First-principles data

Calculations on Y2Cu2Si3 (space group #63) with DFT-r2SCAN yield a volume of 17.6 Å³/atom.
Calculations on BaAu2S2 (space group #141) with DFT-r2SCAN yield a volume of 27.1 Å³/atom. In the lab, it shows a volume of 26.10 Å³/atom (293 K, diffraction).
With DFT-r2SCAN, we obtain for SrPt2 (space group Fd-3m) a volume of 19.9 Å³/atom.
Calculations on orthorhombic antiperovskite Ba3GeO with r2SCAN+rVV10 yield a volume of 30.5 Å³/atom.